We ran PBEsol on CaY₃Zr₂N₆(1 0 0) in C2/m, No. 12 (14.2 Å film) and found that its surface energy γ is 1.31 J/m^2. We ran PBEsol on a neutral O vacancy (site 1 of 3) in SrSm2Al2O7 in I4/mmm (48-atom cell) and found that its total spin moment ms of the cell is 42 Bohr magnetons and its maximum site-projected spin moment is 5.110 Bohr magnetons. We ran r2SCAN0 on zinc at the mercury position (ZnHg) in beta-mercury sulfide (6.25% Zn) (remark: doubtful: differences from other cells or methods may come from unequal k-meshes, smearings or other settings) and found that its calculated width of the largest electronic gap close to EF is 1.339 eV and its calculated HOMO-LUMO energy gap ΔEHL is 1.339 eV. In the lab, HgS (F-43m) shows an optical gap of 0.54 eV (film, absorption edge from transmission and reflection). When V₂W in Fd-3m, No. 227 is calculated with rev-vdW-DF2, the N(E) within ~0.4 eV of EF is 0.694 states/eV per atom. We ran r2SCAN-L on a neutral tungsten monovacancy (VW) (next to 4 Mo and 4 W) in W₂Mo in Cmmm, No. 65 (24-atom cell, W-rich) (remark: doubtful: it includes the strain energy of another functional's geometry) and found that its formation energy E_f is 3.26 eV. We ran HSE06 on antimony at the germanium position (Sb_Ge) in A15 V₃Ge in Pm-3n, No. 223 (1 in 8) and found that its substitution energy is 0.35 eV. We ran MACE-MPA-0 (machine-learned potential) on the (110) surface of CrMn2Co in P4/mmm (4.0 Å film) and found that its surface energy γ is 2.01 J/m^2. We ran BLYP on ZrMoSi(1 0 0) in Pnma, No. 62 (10.4 Å film) and found that its electron work function is 2.21 eV. We ran r2SCAN on sulfur at the nitrogen position (SN) (next to 5 Hf and 1 Zr) in Hf₅ZrC₃N₃ in Amm2, No. 38 (8.33% S) and found that its lattice constant a is 4.620 Å, its b-axis length is 4.620 Å, its c is 13.90 Å, its mean dopant-site bond length (CN = 6) is 2.476 Å and its change in average atomic volume is 1.909 %. We ran HSE06 on Sn3Sb2As in I4/mmm (remark: doubtful: it includes the strain energy of another functional's geometry) and found that its formation energy per atom is 0.04 eV per atom. We ran PBEsol on bismuth at the silicon position (BiSi) (next to 2 C) in SnSi₄C₂Ge₃ in Cm, No. 8 (1 in 12) and found that its substitution energy is 1.27 eV. When bromine at the sulfur position (BrS) (next to 3 Ba and 3 Y) in BaY₂S₃ in P-3m1, No. 164 (16.7% Br) is calculated with HSE06, the N(E) within ~0.4 eV of EF is 0.380 states/eV per atom. We ran r2SCAN on a neutral oxygen monovacancy (VO) (3-fold site) in CaBi₂SnO₆ in R3, No. 146 (40-atom cell, from the pure elements) and found that its formation energy E_f is 4.01 eV. When MoPd₂(0001) in R-3m, No. 166 (20.2 Å film) is calculated with PBEsol, the calculated electronic band gap is 0.00 eV. We ran HSE06 on a (010) slab of Mg₂ZnSi (about 8 Å thick (on the ordered crystal's own axes), with Al for the outermost Mg) and found that its calculated electronic band gap is 0.00 eV. When gallium at the zinc position (GaZn) (site 2 of 2) in CaZn₂O₃ in P3m1, No. 156 (1 in 8) is calculated with r2SCAN, the substitution energy is -0.04 eV.